Compound, Space group, System, Theory, Result, measured
Sr2UCu2S5, C2/m, +1% uniaxial strain along [001], PBEsol, a-axis lattice constant 12.86 Å; b lattice parameter 3.895 Å; lattice parameter c 9.256 Å; density 5.608 g/cc; average nearest-neighbor distance ⟨d_NN⟩ 2.459 Å; min. U–1NN distance 2.647 Å, -
nickel palladium boride (NiPd7B4), "Cm, monoclinic", -2.4% uniaxial strain along [001], r²SCAN, a-axis lattice constant 9.380 Å; b lattice parameter 6.326 Å; lattice parameter c 6.665 Å; density 9.544 g/cc; average nearest-neighbor distance ⟨d_NN⟩ 2.054 Å; min. Ni–1NN distance 1.977 Å, -
TiNBr, "R-3m, rhombohedral", -, r2SCAN+D3(BJ), a-axis lattice constant 3.431 Å; lattice parameter c 28.35 Å; density 4.886 g/cc; average nearest-neighbor distance ⟨d_NN⟩ 2.253 Å; min. Br–1NN distance 2.747 Å; longest Br–neighbour distance in the first coordination sphere 3.023 Å, -
Cd3SbBr3, Pm-3m, -, r²SCAN, a-axis lattice constant 5.843 Å; density 5.815 g/cc; average nearest-neighbor distance ⟨d_NN⟩ 2.922 Å; min. Cd–1NN distance 2.922 Å; longest Cd–neighbour distance in the first coordination sphere 2.922 Å, -
Ni2GeSi, "P2_1/m, monoclinic", -2% biaxial strain in the (001) plane, r²SCAN, a-axis lattice constant 5.128 Å; b lattice parameter 3.299 Å; lattice parameter c 5.843 Å; density 7.328 g/cc; average nearest-neighbor distance ⟨d_NN⟩ 2.280 Å; min. Si–1NN distance 2.250 Å, -
C2H7N3O2, P-1, at 1 GPa, HSE06+D3, a-axis lattice constant 4.191 Å; b lattice parameter 6.228 Å; lattice parameter c 8.362 Å; density 1.671 g/cc; average nearest-neighbor distance ⟨d_NN⟩ 1.124 Å; min. N–1NN distance 1.029 Å, "C2H7N3O2 (P-1): a = 4.345, b = 6.295, c = 8.543 Å (single crystal, 293 K, single-crystal X-ray diffraction, on the paper's own axes)"
scandium selenide (Sc2Se3), "Fddd, orthorhombic", -2% biaxial strain in the (001) plane, HSE06, a-axis lattice constant 7.573 Å; b lattice parameter 10.66 Å; lattice parameter c 23.30 Å; density 4.616 g/cc; average nearest-neighbor distance ⟨d_NN⟩ 2.665 Å; min. Se–1NN distance 2.665 Å, "Sc2Se3 (Fddd): a = 7.668, b = 10.846 Å (diffraction cell quoted from ICSD 651804, on the paper's own axes); unstrained Sc2Se3 (Sc2S3 type, orthorhombic, Fddd): density 4.55 g/cm³ (298 K)"
C12H10N2Te2, "P1, triclinic", -, HSE06+D3, a-axis lattice constant 5.335 Å; b lattice parameter 7.156 Å; lattice parameter c 8.908 Å; density 2.296 g/cc; average nearest-neighbor distance ⟨d_NN⟩ 1.249 Å, -
C38H22, "P2_1/c, monoclinic", at 2 GPa, HSE06+D3, a-axis lattice constant 11.16 Å; b lattice parameter 5.710 Å; lattice parameter c 17.69 Å; density 1.432 g/cc; average nearest-neighbor distance ⟨d_NN⟩ 1.154 Å; min. C–1NN distance 1.078 Å, "C38H22 (P21/c): a = 11.787, b = 5.957, c = 18.334 Å (single crystal, 173 K, single-crystal X-ray diffraction, on the paper's own axes)"
strontium copper fluoride (SrCu6F8), "R-3, rhombohedral", +2.25% biaxial strain in the (0001) plane, r²SCAN, a-axis lattice constant 8.735 Å; lattice parameter c 8.597 Å; density 5.444 g/cc; average nearest-neighbor distance ⟨d_NN⟩ 2.000 Å; min. Cu–1NN distance 1.954 Å; longest Cu–neighbour distance in the first coordination sphere 2.165 Å, -
PdPtSe2O6, "P-1, triclinic", -, r2SCAN+rVV10, a-axis lattice constant 3.958 Å; b lattice parameter 5.695 Å; lattice parameter c 6.615 Å; density 6.190 g/cc; average nearest-neighbor distance ⟨d_NN⟩ 1.787 Å; min. Pd–1NN distance 2.014 Å, -
intermetallic IrAl2, "Fm-3m, cubic", -2% uniaxial strain along [111], r²SCAN, a-axis lattice constant 5.839 Å; density 8.219 g/cc; average nearest-neighbor distance ⟨d_NN⟩ 2.509 Å; min. Al–1NN distance 2.509 Å; longest Al–neighbour distance in the first coordination sphere 2.535 Å; average transverse strain 0.685 %, -
La2Mn3ZnSi4, P-4m2, no spin, PBEsol, a-axis lattice constant 4.017 Å; density 6.227 g/cc; average nearest-neighbor distance ⟨d_NN⟩ 2.512 Å, -
hafnium zirconium titanium nitride (Hf2ZrTiN4), "C2/m, monoclinic", +1% uniaxial strain along [100], r²SCAN, a-axis lattice constant 10.59 Å; b lattice parameter 3.160 Å; lattice parameter c 5.479 Å; density 10.15 g/cc; average nearest-neighbor distance ⟨d_NN⟩ 2.207 Å; min. Zr–1NN distance 2.269 Å, -
C10H14N4NiO10, "P-1, triclinic", at 2 GPa, rVV10, a-axis lattice constant 6.507 Å; b lattice parameter 6.651 Å; lattice parameter c 8.394 Å; density 2.046 g/cc; average nearest-neighbor distance ⟨d_NN⟩ 1.159 Å; min. C–1NN distance 1.085 Å, "C10H14N4NiO10 (P-1): a = 6.289, b = 8.31, c = 8.462 Å (296 K, X-ray diffraction, on the paper's own axes)"
Zr4Pt2NiPd, Pm, +1.6% biaxial strain in the (001) plane, r²SCAN, a-axis lattice constant 5.479 Å; b lattice parameter 4.374 Å; lattice parameter c 6.226 Å; density 10.24 g/cc; average nearest-neighbor distance ⟨d_NN⟩ 2.751 Å; min. Pt–1NN distance 2.744 Å, -
intermetallic CrRu2, "C2/m, monoclinic", -, r²SCAN, a-axis lattice constant 9.602 Å; b lattice parameter 2.669 Å; lattice parameter c 6.246 Å; density 10.90 g/cc; average nearest-neighbor distance ⟨d_NN⟩ 2.557 Å; lattice parameter β (conventional cell) 104.6 deg, -
intermetallic Cd6Rh2Pt, "P-3m1, trigonal", -, PBEsol, a-axis lattice constant 4.590 Å; lattice parameter c 8.590 Å; density 11.39 g/cc; average nearest-neighbor distance ⟨d_NN⟩ 2.763 Å, -
lanthanum titanium aluminum oxide (La3TiAl2O9), "P-3m1, trigonal", -1.5% biaxial strain in the (11-20) plane, r²SCAN, a-axis lattice constant 5.389 Å; lattice parameter c 6.548 Å; density 6.584 g/cc; average nearest-neighbor distance ⟨d_NN⟩ 2.037 Å; min. Al–1NN distance 1.853 Å; longest Al–neighbour distance in the first coordination sphere 1.901 Å, -
Ni5Sn, C2/m, spins ferromagnetic, r²SCAN, a-axis lattice constant 7.973 Å; b lattice parameter 3.639 Å; lattice parameter c 5.161 Å; density 9.569 g/cc; average nearest-neighbor distance ⟨d_NN⟩ 2.464 Å; lattice parameter β (conventional cell) 107.2 deg, -
intermetallic TiCo4Al3, "P4/mmm, tetragonal", -, r²SCAN, a-axis lattice constant 5.650 Å; lattice parameter c 2.921 Å; density 6.492 g/cc; average nearest-neighbor distance ⟨d_NN⟩ 2.474 Å; min. Co–1NN distance 2.474 Å; longest Co–neighbour distance in the first coordination sphere 2.475 Å, -
strontium hafnium tin oxide (Sr2HfSnO6), "P4/mmm, tetragonal", -, r²SCAN, a-axis lattice constant 4.095 Å; lattice parameter c 8.140 Å; density 6.916 g/cc; average nearest-neighbor distance ⟨d_NN⟩ 2.205 Å, -
plutonium iridium boride (PuIr3B2), "P6/mmm, hexagonal", +2.4% biaxial strain in the (0001) plane, PBEsol, a-axis lattice constant 5.753 Å; lattice parameter c 2.845 Å; density 17.15 g/cc; average nearest-neighbor distance ⟨d_NN⟩ 2.297 Å; min. B–1NN distance 2.187 Å; longest B–neighbour distance in the first coordination sphere 2.187 Å, -
Si3As4, "P-43m, cubic", -1.5% uniaxial strain along [111], r²SCAN, a-axis lattice constant 5.310 Å; density 4.260 g/cc; average nearest-neighbor distance ⟨d_NN⟩ 2.383 Å; min. As–1NN distance 2.380 Å; longest As–neighbour distance in the first coordination sphere 2.401 Å; average transverse strain 0.259 %, -